Calculated properties

revPBE predicts that double perovskite cesium sodium iron chloride has a heat of formation of -1.47 eV per atom.
HSEsol predicts that LiAlO2 (P41212) has a lattice constant a of 5.131 Å and a lattice parameter c of 6.205 Å. When LiAlO2 (P41212) is measured, a = 5.181, c = 6.309 Å (γ-NaAlO2 type).
r²SCANh predicts that CoFe2O4 (Imma) has a bulk modulus B of 201 GPa. In the lab, CoFe2O4 (alloy, Fd-3m) shows a bulk modulus of 176.1 GPa (synchrotron X-ray diffraction in He or Ne).
MS2 gives zincblende boron monoarsenide a heat of formation of -0.18 eV per atom.
PET-OMat (a learned potential that was trained on PBE), at its own relaxed structure and not DFT's gives NaH (Fm-3m) a heat of formation of -0.20 eV per atom. In the lab, it shows a formation enthalpy of -56.3 kJ/mol (at 298 K, from a table of selected values).
r²SCAN+rVV10 predicts that BaSnS2 (P21/c) has a cohesive energy of 4.49 eV per atom.
revTPSS predicts that cotunnite-type thorium disulphide has a lattice constant a of 7.269 Å, a b of 4.259 Å and a lattice parameter c of 8.645 Å. Experimentally, it has a = 7.267, b = 4.273, c = 8.615 Å (diffraction, on the paper's own axes).
PBE0 predicts that chromite (FeCr2O4) has an atomic volume of 10.5 Å^3/atom. As measured, FeCr2O4 (Fd-3m) has a volume of 10.50 Å³/atom (diffraction).
r²SCAN predicts that orthorhombic beryllium silicon nitride has a cohesive energy of 5.91 eV per atom.
AM05 predicts that α-cobalt metal (P6_3/mmc, no. 194) has a C33 of 478 GPa, a C44 of 114 GPa and a C66 of 115 GPa. In experiments on it, the C33 is 358 GPa (hexagonal, 298 K), the C44 is 78.3 GPa (hcp, single crystal) and the C66 is 70.6 GPa (hexagonal, single crystal, 298 K).
AM05 predicts that α-tungsten monoboride (I4_1/amd, no. 141) has a lattice constant a of 3.115 Å and a lattice parameter c of 16.822 Å. When it is measured, a = 3.1, c = 17 Å (tetragonal).
DFT-LDA gives rocksalt lithium bromide (Fm-3m, no. 225) a bulk modulus B of 33 GPa. Experiment gives it a bulk modulus of 23.8 GPa (NaCl structure, 298 K, adiabatic).
AM05 gives zincblende indium monoarsenide a TO phonon wavenumber at the Brillouin zone centre of 207 cm-1. In the lab, InAs (F-43m) shows a zone-centre TO phonon of 218 cm⁻¹ (300 K, Raman).
BEEF-vdW, with its ensemble's spread gives dimercury difluoride (I4/mmm, no. 139) a heat of formation of -1.20 eV per atom. Experimentally, HgF (I4/mmm) has a formation enthalpy of -485 kJ/mol for Hg2F2, or -1.26 eV/atom (298 K).
optB88-vdW gives α-KHF2 (I4/mcm) (remark: without LO-TO splitting) a maximum zone-center phonon frequency (no LO-TO splitting) of 1422 cm-1. As measured, it has a highest zone-centre phonon of 1450 cm⁻¹ (infrared absorption between 90 and 293 K).
PET-OMATPES (a learned potential that was trained on r²SCAN), at its own relaxed structure and not DFT's gives iron monoaluminide (Pm-3m, no. 221) an atomic volume of 11.5 Å^3/atom. Measurements on it find a volume of 12.32 Å³/atom (diffraction).
revPBE+D3 predicts that rhombohedral SbI3 (R-3) has a calculated VBM–CBM gap of 2.01 eV. As measured, it has a band gap of 2.1 eV (single crystal, 295 K, optical absorption).
HSE06+D3 predicts that orthorhombic disilver chromate (remark: D3 may have made this false) has a calculated VBM–CBM gap of 2.78 eV. As measured, it has a band gap of 1.75 eV.
HISS gives Cs2HgSe2 (cesium mercury selenide) (Pbam, no. 55) (based on the r²SCAN-rVV10 crystal structure) a calculated VBM–CBM gap of 3.20 eV. In experiments on it, the optical gap is 3.0 eV (at an unstated temperature, by diffuse reflectance, on a powder).
vdW-DF3-opt2 gives Ag2PdO2 (Immm) an atomic volume of 13.6 Å^3/atom. Experiment gives it a volume of 13.56 Å³/atom (diffraction).
HSEsol predicts that Hg7InS6Cl5 (P-1, no. 2) has an atomic volume of 25.3 Å^3/atom. In experiments on Hg7InS6Cl5 (P-1), the volume is 25.02 Å³/atom (293 K, diffraction).
DFT-LDA predicts that rutile titanium(IV) oxide (P4_2/mnm, no. 136) has an isotropic modulus of rigidity of 115 GPa, an orientation-averaged Young's modulus of 298 GPa, a Poisson's ratio of a randomly oriented polycrystal of 0.298, a C11 of 296 GPa, a C12 of 220 GPa and a C13 of 174 GPa. In the lab, it shows a shear modulus of 108.1 GPa (rutile), a Young's modulus of 283 GPa (rutile, ceramic), a Poisson's ratio of 0.28 (296 K, purity 99.6%, sample density 4.01 g/cm3), a C11 of 273 GPa (rutile, single crystal, 293 K), a C12 of 176.6 GPa (rutile) and a C13 of 149.57 GPa (rutile, single crystal, 298 K).
GGA-PBE gives La5Si3 (lanthanum silicide) (I4/mcm, no. 140) a spin moment of lanthanum of 0.00 μ_B.
revPBE gives TlAsS2 (P21/c) (remark: it relaxed far from the starting structure) a lattice constant a of 6.663 Å, a b of 11.964 Å, a lattice parameter c of 15.767 Å and a unit-cell angle β of 111.37 deg.
r²SCAN+D3 predicts that lithium zinc orthophosphate (Cc, no. 9) has a heat of formation of -2.35 eV per atom.
BLYP predicts that Mn3Sn intermetallic (P6_3/mmc, no. 194) has a spin moment of manganese of 2.86 μ_B. Experimentally, Mn3Sn (P63/mmc) has an ordered moment of 3 μB (hexagonal, AB-stacked breathing kagome, for Mn, neutron diffraction).
vdW-DF-cx predicts that silver indium ditelluride (I-42d, no. 122) has a calculated smallest direct band-gap energy E_g,dir of 0.06 eV. As measured, it has a smallest direct gap of 1.12 eV (300 K, absorption).
GGA-PBE predicts that Tl2O (R-3m) has a heat of formation of -0.56 eV per atom. Measurements on it find a formation enthalpy of -42 kcal/mol (298 K).
PBE0 gives rhombohedral TiF3 (R-3c) a calculated smallest direct band-gap energy E_g,dir of 3.32 eV.
G0W0 from HSE06 gives K3NaSn3Se8 (potassium sodium tin selenide) (P4/nbm, no. 125) (based on the r²SCAN-rVV10 crystal structure) a calculated smallest direct band-gap energy E_g,dir of 3.15 eV.
revPBE predicts that BiMn2O5 (Pbam) (remark: of the electrons alone, at long wavelengths) has a refractive index of 3.03 and an optical birefringence of 0.223.
r²SCAN+rVV10 gives ZnCr2O4 (Fd-3m) an atomic volume of 10.2 Å^3/atom. Measurements on it find a volume of 10.32 Å³/atom (298 K, diffraction).